* FePdB [Cm]: GGA-PBE mean distance from the Pd site to its 15 nearest neighbours 2.655 Å
* WSeTe [P63mc]: rVV10 computed band gap 0.8 eV
* SnReSe4 [P2/m]: GGA-PBE (remark: doubtful: it includes the strain energy of another functional's geometry) formation energy -0.1 eV per atom
* In5AlP6 [Cm], [001] axis strained uniaxially by -1.5%: GGA-PBEsol hole mass (harmonic mean over directions) 0.194 m_e, energy relative to the unstrained cell 1.023 meV/atom, uniaxial stress, positive in tension -0.868 GPa
* AgMgHBr2 [P2/m], in the NaMgHBr2 lattice: PBEsol0 computed smallest direct gap 3.982 eV
* chalcopyrite CuBS2, +1.2% equibiaxial strain in (001): GGA-PBEsol static dielectric constant 10
* WMo2N3 [P-6m2]: GGA-PBEsol density of states within about 0.2 eV of the Fermi level 0.535 states/eV per atom
* InBN2 [Pmmn]: LDA hole mass (harmonic mean over directions) 0.313 m_e
* RuNiIrAl2 [I4mm]: GGA-PBE computed band gap 0.0 eV
* BaMgF2Br2 [Cm]: RPBE computed smallest direct gap 4.238 eV
* polar orthorhombic ZrO2, -3% equibiaxial strain in (001): GGA-PBEsol longest distance from Zr to its first shell of neighbours 2.209 Å, strain normal to the (001) plane 2.200 %
* W2TeMoO12 [Pmmm]: GGA-PBEsol longest distance from Te to its first shell of neighbours 1.906 Å
* ordered In0.25Al0.75Sb [Pm]: GGA-PBE volume 32 Å³ per atom
* Mo2N [P-31m]: GGA-PBEsol density of states within about 0.2 eV of the Fermi level 0.629 states/eV per atom
* TaNbC2 [P4/mmm]: PET-OMAD-S (machine-learned potential) lowest optical phonon at the zone centre (negative if imaginary) 132.1 cm⁻¹
* ordered Ge0.25Si0.75 [P3m1], +1.2% equibiaxial strain in (0001): PET-OMat-S (machine-learned potential) (remark: without LO-TO splitting) highest zone-center phonon 470 cm⁻¹; vs measured: Ge0.25Si0.75 (diamond-type random alloy, Fd-3m): highest zone-centre phonon = 502 cm⁻¹ (film, 300 K, Raman scattering)